Simulation summary

With DSH, we obtain for mercury on the zinc site in ZnAs<sub>2</sub> [#96] (1 out of 16) a computed maximum gap around the Fermi energy of 1.558 eV and a computed E<sub>gap</sub> (HOMO-LUMO) of 1.558 eV. In the lab, undoped ZnAs2 (P21/c) shows a band gap of 0.9 eV (298 K).

With r²SCAN, we obtain for a neutral oxygen vacancy (site 3 of 3) in NiSiO<sub>3</sub> [#15] (40-atom host supercell) a computed maximum gap around the Fermi energy of 2.168 eV and a computed E<sub>gap</sub> (HOMO-LUMO) of 2.168 eV.

Calculations on neutral antisite magnesium on the niobium sublattice (site 1 of 2) in MgZrNb<sub>2</sub>O<sub>8</sub> [#5] (24-atom host supercell) with AK13 yield a computed maximum gap around the Fermi energy of 2.141 eV and a computed E<sub>gap</sub> (HOMO-LUMO) of 0.000 eV.

With HSE06+D3(BJ), we obtain for ZrIBr2 [Amm2] a computed maximum gap around the Fermi energy of 1.060 eV and a computed E<sub>gap</sub> (HOMO-LUMO) of 0.862 eV.

Calculations on zinc on the mercury site (site 1 of 4) in MgCd<sub>3</sub>Hg<sub>4</sub>Te<sub>8</sub> [#6] (1 out of 8) with r²SCAN yield a computed maximum gap around the Fermi energy of 0.568 eV and a computed E<sub>gap</sub> (HOMO-LUMO) of 0.568 eV.

Calculations on tellurium on the tungsten site (site 1 of 2) in Sr<sub>3</sub>WO<sub>6</sub> [#148] (1 out of 4) with M05 yield a computed maximum gap around the Fermi energy of 5.856 eV and a computed E<sub>gap</sub> (HOMO-LUMO) of 5.856 eV.

With HSE, we obtain for strontium on the sodium site in NaBC [#194] (Sr doping level: 4.17%) a computed maximum gap around the Fermi energy of 1.367 eV and a computed E<sub>gap</sub> (HOMO-LUMO) of 0.000 eV.

Calculations on gallium on the titanium site in SnTiO<sub>3</sub> [#2] (1 out of 6) with HSE yield a computed maximum gap around the Fermi energy of 1.607 eV and a computed E<sub>gap</sub> (HOMO-LUMO) of 0.000 eV. Experiment gives undoped SnTiO3 (R-3) a band gap of 1.82 eV (powder, diffuse reflectance).

Calculations on selenium on the bromine site in InSb<sub>2</sub>O<sub>4</sub>Br [#123] (1 out of 4) with SOGGA yield a computed maximum gap around the Fermi energy of 0.381 eV and a computed E<sub>gap</sub> (HOMO-LUMO) of 0.000 eV.

With OFR2, we obtain for a neutral arsenic vacancy in RaAs<sub>2</sub>O<sub>6</sub> [#162] (27-atom host supercell) a computed maximum gap around the Fermi energy of 1.991 eV and a computed E<sub>gap</sub> (HOMO-LUMO) of 0.705 eV.

With PBE0, we obtain for niobium on the vanadium site in VWMoMn [#216] (1 out of 8) a computed maximum gap around the Fermi energy of 0.625 eV and a computed E<sub>gap</sub> (HOMO-LUMO) of 0.625 eV.

With r²SCAN, we obtain for GaAlSb<sub>2</sub> [#160] a computed maximum gap around the Fermi energy of 0.828 eV and a computed E<sub>gap</sub> (HOMO-LUMO) of 0.828 eV.